Computed values

When GaMg2AgS4 [I-42m] is calculated with Boltzmann equation in the hybrid HSE06, the anisotropy factor κ_lat(max)/κ_lat(min) at T = 300 K from the BTE with the HSE06 hybrid functional is 1.12, the min. principal κ_L (300 K, BTE, HSE06) is 3.45 W/mK, the average frequency-normalised phonon broadening at 300 K at the HSE06 level is 2.0 % and the average lattice thermal conductivity at 300 K from the Boltzmann transport equation (HSE06) is 3.73 W/mK. We ran Boltzmann equation in the hybrid HSE06 on hafnium silicate [I41/amd] and found that its anisotropy factor κ_lat(max)/κ_lat(min) at T = 300 K from the BTE with the HSE06 hybrid functional is 1.18, its min. principal κ_L (300 K, BTE, HSE06) is 18.85 W/mK, its average frequency-normalised phonon broadening at 300 K at the HSE06 level is 1.0 % and its average lattice thermal conductivity at 300 K from the Boltzmann transport equation (HSE06) is 19.97 W/mK. As measured, it has a thermal conductivity of 13.3 W/(m K) (polycrystal, 97.6% dense, 303 K, laser flash and hot disk). When AlGd3O6 [Cmc21] is calculated with Boltzmann equation in the hybrid HSE06 (remark: without scattering by spins), the anisotropy factor κ_lat(max)/κ_lat(min) at T = 300 K from the BTE with the HSE06 hybrid functional is 1.79, the HSE06 lattice thermal conductivity along the least conductive direction at 300 K is 2.96 W/mK and the average lattice thermal conductivity at 300 K from the Boltzmann transport equation (HSE06) is 4.06 W/mK. We ran Boltzmann equation in the hybrid HSE06 on zinc selenide [P63mc] and found that its anisotropy factor κ_lat(max)/κ_lat(min) at T = 300 K from the BTE with the HSE06 hybrid functional is 1.27, its min. principal κ_L (300 K, BTE, HSE06) is 12.21 W/mK, its average frequency-normalised phonon broadening at 300 K at the HSE06 level is 0.9 % and its average lattice thermal conductivity at 300 K from the Boltzmann transport equation (HSE06) is 14.43 W/mK. Experimentally, ZnSe (sphalerite, F-43m) has a thermal conductivity of 19 W/(m K). When stannite CuZn2GaSe4 [I-42m] is calculated with Boltzmann equation in the hybrid HSE06, the anisotropy factor κ_lat(max)/κ_lat(min) at T = 300 K from the BTE with the HSE06 hybrid functional is 1.13, the min. principal κ_L (300 K, BTE, HSE06) is 8.12 W/mK, the average fractional linewidth Γ/ω at T = 300 K from the HSE06 phonon BTE is 1.42 %, the average lattice thermal conductivity at 300 K from the Boltzmann transport equation (HSE06) is 8.48 W/mK and the κ_l,avg (HSE06, T = 300 K, grain size 20 nm) is 2.04 W/mK. When iron chromium sulfide [C2/m] is calculated with Boltzmann equation in the hybrid HSE06 (remark: without scattering by spins), the anisotropy factor κ_lat(max)/κ_lat(min) at T = 300 K from the BTE with the HSE06 hybrid functional is 2.42, the min. principal κ_L (300 K, BTE, HSE06) is 3.82 W/mK, the average lattice thermal conductivity at 300 K from the Boltzmann transport equation (HSE06) is 6.48 W/mK and the κ_l,avg (HSE06, T = 300 K, grain size 50 nm) is 4 W/mK. Experimentally, FeCr2S4 (spinel, Fd-3m) has a thermal conductivity of 2.8 W/(m K) (polycrystal, 298 K, hot-pressed, over 90% dense, comparison method). We ran Boltzmann equation in the hybrid HSE06 on Mn2HgCuO6 [C2/m] (remark: without scattering by spins) and found that its anisotropy factor κ_lat(max)/κ_lat(min) at T = 300 K from the BTE with the HSE06 hybrid functional is 6.12, its min. principal κ_L (300 K, BTE, HSE06) is 7.76 W/mK, its average lattice thermal conductivity at 300 K from the Boltzmann transport equation (HSE06) is 26.39 W/mK and its κ_l,avg (HSE06, T = 300 K, grain size 20 nm) is 7.25 W/mK. When fayalite (iron orthosilicate) is calculated with Boltzmann equation in the hybrid HSE06 (remark: without scattering by spins, k-mesh untested), the anisotropy factor κ_lat(max)/κ_lat(min) at T = 300 K from the BTE with the HSE06 hybrid functional is 2.47, the min. principal κ_L (300 K, BTE, HSE06) is 2.01 W/mK, the average lattice thermal conductivity at 300 K from the Boltzmann transport equation (HSE06) is 3.80 W/mK and the κ_l,avg (HSE06, T = 300 K, grain size 20 nm) is 2.37 W/mK. In the lab, it shows a thermal conductivity of 3 W/(m K) (polycrystal, 94% dense, 295 K, quoted from Takeda et al.). When InHg2AgSe4 [Cm] is calculated with Boltzmann equation in the hybrid HSE06 (remark: k-mesh untested), the anisotropy factor κ_lat(max)/κ_lat(min) at T = 300 K from the BTE with the HSE06 hybrid functional is 1.49, the min. principal κ_L (300 K, BTE, HSE06) is 0.37 W/mK and the average lattice thermal conductivity at 300 K from the Boltzmann transport equation (HSE06) is 0.45 W/mK. When CuAu-ordered AlGaAs2 [P-4m2] is calculated with Boltzmann equation in the hybrid HSE06, the anisotropy factor κ_lat(max)/κ_lat(min) at T = 300 K from the BTE with the HSE06 hybrid functional is 1.14, the min. principal κ_L (300 K, BTE, HSE06) is 39.33 W/mK, the average frequency-normalised phonon broadening at 300 K at the HSE06 level is 0.3 % and the average lattice thermal conductivity at 300 K from the Boltzmann transport equation (HSE06) is 43.08 W/mK. In the lab, Al0.5Ga0.5As (alloy, F-43m) shows a thermal conductivity of 11 W/(m K) (alloy). When AlSiO3 [P-31m] is calculated with Boltzmann equation in the hybrid HSE06, the anisotropy factor κ_lat(max)/κ_lat(min) at T = 300 K from the BTE with the HSE06 hybrid functional is 2.16, the min. principal κ_L (300 K, BTE, HSE06) is 43.91 W/mK, the average frequency-normalised phonon broadening at 300 K at the HSE06 level is 0.5 % and the average lattice thermal conductivity at 300 K from the Boltzmann transport equation (HSE06) is 77.88 W/mK. We ran Boltzmann equation in the hybrid HSE06 on SnLa2Te [C2/c] (remark: without scattering by electrons; metallic, and in good metals electrons carry most of the heat; the lattice part leaves out scattering by electrons, so may be too high) and found that its anisotropy factor κ_lat(max)/κ_lat(min) at T = 300 K from the BTE with the HSE06 hybrid functional is 1.16, its min. principal κ_L (300 K, BTE, HSE06) is 12.14 W/mK and its average lattice thermal conductivity at 300 K (HSE06) is 13.2 W/mK. When BaMnTeO6 [P312] is calculated with Boltzmann equation in the hybrid HSE06 (remark: without scattering by spins), the anisotropy factor κ_lat(max)/κ_lat(min) at T = 300 K from the BTE with the HSE06 hybrid functional is 2.28, the min. principal κ_L (300 K, BTE, HSE06) is 4.42 W/mK and the average lattice thermal conductivity at 300 K (HSE06) is 8.2 W/mK.